We ran r2SCAN+D3(BJ) on KGaO$_2$ (potassium metagallate) (I$\bar{4}$2d, tetragonal) (remark: doubtful: it includes the strain energy of another functional's geometry) and found that its ΔH$_f$ is -2.02 eV per atom.
When Sn$_2$Ge$_2$SeTe$_3$ (R3m, rhombohedral) is calculated with r2SCAN+rVV10, the m$_e$* is 0.30 mₑ.
We ran LDA on Ru$_2$TiGe (Fm$\bar{3}$m, cubic) and found that its theoretical band gap is 0.00 eV.
We ran HSE on GaAl2As3 (Imm2) and found that its theoretical band gap is 2.10 eV.
When TiAg$_2$Na$_2$S$_4$ (C222, orthorhombic) is calculated with r²SCAN, the m$_e$* is 1.31 mₑ.
When Ba2Ga2TaNbO10 (P-1) is calculated with GGA-PBEsol, the theoretical min. direct gap is 3.260 eV.
We ran PET-MAD-S 1.6 (machine-learned potential) on CuO (cupric oxide) (P4$_2$/mmc, tetragonal) (-1.2% [001] uniaxial strain) and found that its mean atomic volume is 10.7 A^3/atom. Experiment gives unstrained CuO (C2/c) a volume of 10.13 Å³/atom (diffraction).
When Ba2InAlO5 (Imma) is calculated with SCAN0, the theoretical min. direct gap is 4.306 eV.
When AuBaO$_2$ (C2/m, monoclinic) is calculated with MACE-MPA-0 (machine-learned potential), the mean atomic volume is 18.7 A^3/atom.
We ran HSE06+D3(BJ) on In$_4$TeSe$_2$S (Pm, monoclinic) and found that its theoretical band gap is 1.14 eV.
We ran LDA on PbAt$_2$ (P6$_3$mc, hexagonal) (-1.2% [11$\bar{2}$0] uniaxial strain) and found that its theoretical min. direct gap is 1.267 eV.
We ran HSE on spinel titanium disulfide and found that its theoretical min. direct gap is 0.238 eV.
When Te$_2$Se (P6$_3$mc, hexagonal) (+3% [1$\bar{1}$00] uniaxial strain) is calculated with HSE06+D3 (remark: without LO-TO splitting), the ω$_{max}$(Γ) is 205 cm⁻¹.
When AlB2-type titanium diboride (P6/mmm, hexagonal) (under biaxial strain of +1.2% in the (10$\bar{1}$0) plane) is calculated with PET-MAD-S 1.6 (machine-learned potential), the lowest optical phonon frequency at Γ (imaginary shown as negative) is 471.1 cm⁻¹.
We ran HSE on AgCu2Al2 (P3m1) and found that its theoretical band gap is 0.00 eV.
We ran HSE on Ni$_2$ZrSi$_2$ (I4/mmm, tetragonal) (under biaxial strain of -1.5% in the (110) plane) and found that its theoretical band gap is 0.00 eV.
When SnPb$_4$S$_3$Se$_2$ (Imm2, orthorhombic) is calculated with GGA-PBEsol, the mean atomic volume is 26.4 A^3/atom.
When Sc$_4$PSe$_3$ (Pm$\bar{3}$m, cubic) (under biaxial strain of -1% in the (111) plane) is calculated with GGA-PBEsol (remark: without LO-TO splitting), the ω$_{max}$(Γ) is 300 cm⁻¹.
We ran SevenNet-l3i5 (machine-learned potential) on ZnPt$_3$V$_2$ (P4/mmm, tetragonal) (+1.5% [001] uniaxial strain) and found that its lowest optical phonon frequency at Γ (imaginary shown as negative) is 58.57 cm⁻¹.
When Ga$_4$P$_3$Bi (R3m, rhombohedral) is calculated with PET-OMAD-S (machine-learned potential), the C$_{44}$ is 26.47 GPa, the Poisson's ratio (Hill) is 0.309, the aggregate compressional wave velocity V$_P$ is 4.411 km/s, the shear sound speed (polycrystalline) is 2.321 km/s and the Debye temperature (elastic) is 273.6 K.
When BiSbV$_2$O$_8$ (P2, monoclinic) (under biaxial strain of +3% in the (100) plane) is calculated with r²SCAN, the longest center-to-vertex distance in the V coordination polyhedron is 1.753 Å and the strain perpendicular to the (100) plane is 0.845 %.
When Pt$_3$Cu$_2$ (P$\bar{3}$m1, trigonal) is calculated with optB88-vdW, the density of states N(E) averaged over approximately E$_F$ ± 0.2 eV is 1.389 states/eV per atom.
When Ru$_4$W$_3$Ta$_2$ (P$\bar{3}$m1, trigonal) is calculated with HISS, the theoretical band gap is 0.00 eV.
We ran r²SCAN on Cu2ZrTe3 (C2/m) (at 8 GPa) and found that its cell parameter a is 19.59 Å, its unit-cell edge length b is 3.923 Å, its c-axis lattice parameter is 7.021 Å, its ρ is 7.458 g/cm^3, its mean nearest-neighbor separation is 2.576 Å and its shortest Zr–X distance (X in the first shell) is 2.747 Å.